Calculations on TaNbMo₁₀ (space group No. 12) with r2SCAN yield a volume of 16.0 A^3/atom.
Calculations on dialuminum triselenide (space group No. 9) ((001)-plane biaxial strain: +1%) with r2SCAN yield a volume of 25.8 A^3/atom. Experiment gives unstrained Al2Se3 (Cc) a volume of 24.63 Å³/atom (diffraction).